DFT results

r2SCAN+rVV10 predicts that Gd2Si2O7 (Pnma) (remark: the magnetic order is undecided) has a largest atom-resolved magnetic moment of 6.85 Bohr magnetons, a magnetic polarization J of 0.00 T and an E(lowest non-FM order) − E(FM) of -1 meV per magnetic atom.
DFT-r2SCAN gives Gd4Ti3O12 (P2_1/c) (remark: the magnetic order is undecided) a largest atom-resolved magnetic moment of 6.85 Bohr magnetons, a magnetic polarization J of 0.00 T and an E(lowest non-FM order) − E(FM) of -1 meV per magnetic atom.
r2SCAN+U predicts that FeTeO3 (Pnma) has a largest atom-resolved magnetic moment of 3.45 Bohr magnetons, a magnetic polarization J of 0.00 T and an E(lowest non-FM order) − E(FM) of -17 meV per magnetic atom.
r2SCAN+U gives kagome-staircase Ni3V2O8 (remark: the magnetic order is undecided) a largest atom-resolved magnetic moment of 1.68 Bohr magnetons, a magnetic polarization J of 0.17 T and an E(lowest non-FM order) − E(FM) of 0.0 meV per magnetic atom. In experiments on it, the ordered moment is 2.4 μB (single crystal, for Ni, 0.1 K, single-crystal neutron diffraction).
DFT-r2SCAN predicts that Mg10V2O13 (P-1) has a largest atom-resolved magnetic moment of 1.46 Bohr magnetons, a magnetic polarization J of 0.00 T and an E(lowest non-FM order) − E(FM) of -46 meV per magnetic atom.
DFT-r2SCAN predicts that CsSc4FePtTe2 (P4/mmm) (remark: the magnetic order is undecided) has a largest atom-resolved magnetic moment of 2.03 Bohr magnetons, a magnetic polarization J of 0.04 T, an unsigned degree of spin polarisation at EF of 28 % and an E(lowest non-FM order) − E(FM) of 4 meV per magnetic atom.
DFT-r2SCAN gives NaTiSi2O6 (C2/c) (remark: the magnetic order is undecided) a largest atom-resolved magnetic moment of 0.69 Bohr magnetons, a magnetic polarization J of 0.11 T and an E(lowest non-FM order) − E(FM) of 0.0 meV per magnetic atom.
DFT-r2SCAN gives InV2O4 (I4_1/amd) a largest atom-resolved magnetic moment of 1.81 Bohr magnetons, a magnetic polarization J of 0.00 T, an unsigned degree of spin polarisation at EF of 0.00 % and an E(lowest non-FM order) − E(FM) of -75 meV per magnetic atom.
rev-vdW-DF2 predicts that TiBr3 (Fddd) (remark: the magnetic order is undecided) has a largest atom-resolved magnetic moment of 0.81 Bohr magnetons, a magnetic polarization J of 0.11 T, an unsigned degree of spin polarisation at EF of 100 % and an E(lowest non-FM order) − E(FM) of 1 meV per magnetic atom.
DFT-r2SCAN predicts that Ti4CuAu3 (Pmm2) has a largest atom-resolved magnetic moment of 0.92 Bohr magnetons, a magnetic polarization J of 0.00 T, an unsigned degree of spin polarisation at EF of 0.00 % and an E(lowest non-FM order) − E(FM) of -9 meV per magnetic atom.
DFT-r2SCAN gives SrIrO3 (Cmmm) a largest atom-resolved magnetic moment of 0.52 Bohr magnetons, a magnetic polarization J of 0.01 T, an unsigned degree of spin polarisation at EF of 11 % and an E(lowest non-FM order) − E(FM) of -42.5 meV per magnetic atom.
DFT-r2SCAN gives Sc2FeGe2 (C2/m) a largest atom-resolved magnetic moment of 2.29 Bohr magnetons, a magnetic polarization J of 0.00 T, an unsigned degree of spin polarisation at EF of 0.00 % and an E(lowest non-FM order) − E(FM) of -45 meV per magnetic atom.
r2SCAN+U gives WSiO4 (Cmcm) a largest atom-resolved magnetic moment of 0.90 Bohr magnetons, a magnetic polarization J of 0.00 T and an E(lowest non-FM order) − E(FM) of -53 meV per magnetic atom.
DFT-r2SCAN predicts that Co4Ga3Ge (Im-3m) (remark: the magnetic order is undecided) has a largest atom-resolved magnetic moment of 0.84 Bohr magnetons, a magnetic polarization J of 0.00 T, an unsigned degree of spin polarisation at EF of 0.00 % and an E(lowest non-FM order) − E(FM) of -1 meV per magnetic atom.
r2SCAN+rVV10 gives VS2 (P3) (remark: the magnetic order is undecided) a largest atom-resolved magnetic moment of 0.90 Bohr magnetons, a magnetic polarization J of 0.01 T, an unsigned degree of spin polarisation at EF of 35 % and an E(lowest non-FM order) − E(FM) of -1 meV per magnetic atom.
DFT-r2SCAN gives Mn6SnO8 (Fm-3m) a largest atom-resolved magnetic moment of 4.21 Bohr magnetons, a magnetic polarization J of 0.00 T and an E(lowest non-FM order) − E(FM) of -90 meV per magnetic atom.